- CdPt5Sb [No. 123]: TM formation energy per atom -0.3 eV/atom
- CuAl3As2Se2 [No. 115]: r2SCAN formation energy per atom -0.7 eV/atom
- Cr2Mn3Al [No. 123], (001)-plane biaxial strain: +3%: MACE-MPA-0 (machine-learned potential) strain energy E_s 19.25 meV atom⁻¹, ⟨σ_∥⟩ (tension positive) 8.200 GPa
- LaCoAl5 [P4/mmm], at 1.5 GPa: r2SCAN lowest optical phonon frequency at Γ (imaginary shown as negative) 140.6 cm-1
- AlGaPBi [No. 9]: r2SCAN lowest optical phonon frequency at Γ (imaginary shown as negative) 59.28 cm-1
- ordered AlAs0.5Sb0.5 [No. 160]: r2SCAN lowest optical phonon frequency at Γ (imaginary shown as negative) 47.49 cm-1, κ_l,avg (300 K) 36.59 W/mK, κ_L perpendicular to c at 300 K 41.83 W/mK, isotropic average of the lattice thermal conductivity tensor at 300 K in the absence of isotopic disorder 37.21 W/mK
- MgZrAg [No. 194]: WC density of states within about 0.2 eV of the Fermi energy 0.581 states/eV per atom
- V9Ti2Re [No. 65], +3% (010) biaxial strain, out-of-plane dimension fixed: r2SCAN lowest optical phonon frequency at Γ (imaginary shown as negative) 124.6 cm-1
- Ga2O3 (gallium oxide) [No. 194]: r2SCAN+D3(BJ)-ATM V/N 10 A^3/atom; vs lab value: Ga2O3 (C2/m): volume = 10.44 Å³/atom (273 K, diffraction)
- Ag2Zn2TeO6 [No. 12]: r2SCAN (remark: doubtful) mean high-frequency relative permittivity 4.065, direction-averaged n(0) 2.016
- ordered CuAl0.5In0.5Se0.5S0.5Te [No. 1]: PBEsol+D3 (remark: doubtful: it includes the strain energy of another functional's geometry) mixing enthalpy with respect to C2 Cu2Al2SeSTe2 and C2 Cu2In2SeSTe2 2.068 meV atom⁻¹
- AuNi5 [No. 65]: vdW-DF-cx net magnetic moment μ 0.4 μB per atom
- Hg2InAlI4 [P1]: r2SCAN (remark: without LO-TO splitting) highest optical phonon frequency at Γ 337 cm-1
- YAgHfS4 [No. 74]: HISS theoretical energy gap 2.1 eV
- NaAgGa2S2Te2 [No. 5]: PBEsol lowest optical phonon frequency at Γ (imaginary shown as negative) 40.99 cm-1
- ordered Mg0.25Cd0.75S0.5Se0.5 [No. 160]: PET-OMat-S (machine-learned potential) V/N 27 A^3/atom
- Nb6IrNi [Pm-3]: MACE-MPA-0 (machine-learned potential) formation energy per atom -0.3 eV/atom
- Ba2SrRuO6 [No. 87], (001)-plane biaxial strain: -1.5%: HSE06 (remark: not the ground state; doubtful) theoretical energy gap 0.7 eV
- HfZrSnC [P63mc]: rVV10 V/N 18 A^3/atom
- NaMg2AlS4 [No. 121], (100)-plane biaxial strain: +2.4%: r2SCAN+D3(BJ) lowest optical phonon frequency at Γ (imaginary shown as negative) 114.5 cm-1, mean high-frequency relative permittivity 3.739, direction-averaged n(0) 1.933
- Heusler MnPd2In, external pressure of 10 GPa: LDA density of states within about 0.2 eV of the Fermi energy 0.482 states/eV per atom, mean magnitude of the group velocity on the Fermi surface 6.322 10⁵ m/s, degree of spin polarisation around E_F -25.51 %, largest atomic spin magnetic moment 3.687 μ_B; vs lab value: MnPd2In (Fm-3m) at ambient pressure: ordered moment = 4.3 μB (powder, for Mn, neutron diffraction)
- L12 Fe3Ge: r2SCAN+SOC theoretical energy gap 0.0 eV
- Ru2Si3 (ruthenium sesquisilicide) [No. 164]: LDA density of states within about 0.2 eV of the Fermi energy 0.509 states/eV per atom
- Al3As2Sb [No. 36]: r2SCAN theoretical energy gap 1.6 eV